Computed values

[DFT-LDA] LaPt4In (Cmmm): DOS near E_F (about ±0.2 eV) = 0.399 states/eV per atom
[AM05] YP (Fm-3m): DOS near E_F (about ±0.2 eV) = 0.115 states/eV per atom
[r2SCAN meta-GGA] PtMo2Se2Te4 (P-6m2), -2% equibiaxial strain in (0001): DOS near E_F (about ±0.2 eV) = 0.359 states/eV per atom
[r²SCAN+rVV10] NbCr2Se5S (Cm), +0.5% [010] uniaxial strain: DOS near E_F (about ±0.2 eV) = 0.307 states/eV per atom, electron spin polarization in an energy window around E_F = 38.57 %, max. atomic spin moment m_s = 2.891 μ_B
[r²SCAN+D3(BJ)] 1T-PtSe2, -0.5% [11-20] uniaxial strain: DOS near E_F (about ±0.2 eV) = 0.144 states/eV per atom, energy difference ΔE with respect to the unstrained lattice = 0.176 meV atom⁻¹, σ (uniaxial, tension positive) = -0.628 GPa, average electron speed at the Fermi level = 3.396 10⁵ m/s
[r2SCAN meta-GGA] tetragonal TiRh (remark: doubtful: the average over energy may be far from the value at the Fermi level itself, and can even change the other way): DOS near E_F (about ±0.2 eV) = 1.173 states/eV per atom
[DFT-LDA] La2NiO4 (I4/mmm), +2% biaxial strain in the (001) plane: DOS near E_F (about ±0.2 eV) = 0.231 states/eV per atom, electron spin polarization in an energy window around E_F = -7.91 %, max. atomic spin moment m_s = 0.736 μ_B [lab value: unstrained La2NiO4 (phase not stated): ordered moment 1.68 μB (for Ni, neutron diffraction)]
[DFT-LDA] MoMnIrGe (F-43m), +1% [001] uniaxial strain: DOS near E_F (about ±0.2 eV) = 0.351 states/eV per atom, average electron speed at the Fermi level = 3.414 10⁵ m/s, electron spin polarization in an energy window around E_F = 31.77 %, max. atomic spin moment m_s = 2.531 μ_B, magnetocrystalline anisotropy energy (MAE, easy axis positive) = 0.027 meV atom⁻¹, uniaxial magnetocrystalline anisotropy constant K_u (positive for easy axis) = 0.318 MJ/m³
[LDA (VWN)] Cu2Ag (P63/mmc): DOS near E_F (about ±0.2 eV) = 0.263 states/eV per atom
[r2SCAN meta-GGA] TiAuAg (I4mm): DOS near E_F (about ±0.2 eV) = 0.463 states/eV per atom, average electron speed at the Fermi level = 3.491 10⁵ m/s, electron spin polarization in an energy window around E_F = 39.62 %, max. atomic spin moment m_s = 0.550 μ_B
[HSE06 hybrid DFT] LaZnGa3 (I-4m2), +5.4% [100]/[001] shear strain: DOS near E_F (about ±0.2 eV) = 0.176 states/eV per atom
[r2SCAN meta-GGA] Mo4Ru5Al (P4/mmm), +0.75% [100]/[001] shear strain: DOS near E_F (about ±0.2 eV) = 0.922 states/eV per atom, energy difference ΔE with respect to the unstrained lattice = 0.373 meV atom⁻¹, shear stress = 1.125 GPa
[DFT (PBEsol)] FeSi2 (Fm-3m), +1.5% shear strain between [110] and [001]: DOS near E_F (about ±0.2 eV) = 0.871 states/eV per atom, average electron speed at the Fermi level = 4.063 10⁵ m/s, energy difference ΔE with respect to the unstrained lattice = 0.352 meV atom⁻¹, shear stress = 0.607 GPa
[SG4] CuSn6Sb2 (P-62m) (remark: doubtful): DOS near E_F (about ±0.2 eV) = 0.460 states/eV per atom
[DFT-LDA] ZrTaNi2Ge4 (P4mm): DOS near E_F (about ±0.2 eV) = 0.764 states/eV per atom
[r2SCAN meta-GGA] GaSe (F-43m): DOS near E_F (about ±0.2 eV) = 0.751 states/eV per atom, average electron speed at the Fermi level = 4.156 10⁵ m/s, ΔE (vs. I4/mmm phase) = 225.8 meV atom⁻¹
[HSE06 hybrid DFT] ordered MnSn0.5Ge0.5 (I4mm), +3% equibiaxial strain in (001): DOS near E_F (about ±0.2 eV) = 0.204 states/eV per atom, average electron speed at the Fermi level = 2.184 10⁵ m/s, energy difference ΔE with respect to the unstrained lattice = 17.65 meV atom⁻¹, direction-averaged in-plane stress σ_ip (positive for tension) = 6.289 GPa
[optPBE-vdW] Au3Cu (Pmmn), +1.6% equibiaxial strain in (001): DOS near E_F (about ±0.2 eV) = 0.314 states/eV per atom
[DFT (PBEsol)] Sc4SnAsTe2 (P2/m): DOS near E_F (about ±0.2 eV) = 0.380 states/eV per atom, Voigt–Reuss–Hill shear modulus = 41.55 GPa, Young's modulus E in the Hill approximation = 104.6 GPa, ν (Hill average) = 0.259, longitudinal wave velocity of the polycrystalline aggregate = 4.785 km s⁻¹, S-wave velocity of the polycrystalline material = 2.728 km s⁻¹
[r2SCAN meta-GGA] BaPbNCl (Pmm2), under an applied pressure of 1.5 GPa: DOS near E_F (about ±0.2 eV) = 0.237 states/eV per atom, average electron speed at the Fermi level = 3.887 10⁵ m/s
[OFR2] IrGa2 (Fm-3m): DOS near E_F (about ±0.2 eV) = 0.427 states/eV per atom, average electron speed at the Fermi level = 8.694 10⁵ m/s
[r²SCAN+rVV10] AlB2-type TaB2 (P6/mmm): DOS near E_F (about ±0.2 eV) = 0.319 states/eV per atom, average electron speed at the Fermi level = 9.180 10⁵ m/s, Voigt–Reuss–Hill shear modulus = 209.3 GPa, Young's modulus E in the Hill approximation = 515.2 GPa, single-crystal elastic constant C11 = 625.4 GPa, single-crystal elastic constant C12 = 156.7 GPa [lab value: shear modulus 228 GPa (powder), Young's modulus 551 GPa (powder)]
[DFT-LDA] BaYCu2Ge2 (P-3m1): DOS near E_F (about ±0.2 eV) = 0.411 states/eV per atom
[DFT (PBEsol)] Ru9Rh (P-6m2): DOS near E_F (about ±0.2 eV) = 0.841 states/eV per atom
[HSE06 hybrid DFT] AlMnPd6 (P4/mmm): DOS near E_F (about ±0.2 eV) = 0.482 states/eV per atom, electron spin polarization in an energy window around E_F = -44.41 %, max. atomic spin moment m_s = 4.468 μ_B
[HSE06+D3(BJ)] Br (Immm): DOS near E_F (about ±0.2 eV) = 0.325 states/eV per atom, average electron speed at the Fermi level = 14.10 10⁵ m/s
[r2SCAN meta-GGA] Pt3Zn2Sn (P-3m1): DOS near E_F (about ±0.2 eV) = 0.384 states/eV per atom
[MS-B86bl] A7 P (R-3m), -1% biaxial strain in the (0001) plane: DOS near E_F (about ±0.2 eV) = 0.180 states/eV per atom, average electron speed at the Fermi level = 6.506 10⁵ m/s
[DFT (PBEsol)] Mo3Au2 (I4/mmm), on the lattice of Nb3Au2: DOS near E_F (about ±0.2 eV) = 0.769 states/eV per atom, Voigt–Reuss–Hill shear modulus = 50.62 GPa, Young's modulus E in the Hill approximation = 133.9 GPa, single-crystal elastic constant C11 = 167.0 GPa, single-crystal elastic constant C12 = 125.6 GPa, single-crystal elastic constant C13 = 92.73 GPa
[WC] Y2Hf2Ir3 (R-3m): DOS near E_F (about ±0.2 eV) = 0.402 states/eV per atom
[DFT (PBEsol)] Ba2RhPdSn4 (Amm2), +1.5% biaxial strain in the (100) plane (remark: doubtful: the k-mesh, or the interpolation on it, may be too coarse): DOS near E_F (about ±0.2 eV) = 0.457 states/eV per atom
[DFT (PBEsol)] Mo2Al3 (I4/mmm), -1.2% equibiaxial strain in (001): DOS near E_F (about ±0.2 eV) = 0.571 states/eV per atom, energy difference ΔE with respect to the unstrained lattice = 3.448 meV atom⁻¹, direction-averaged in-plane stress σ_ip (positive for tension) = -2.676 GPa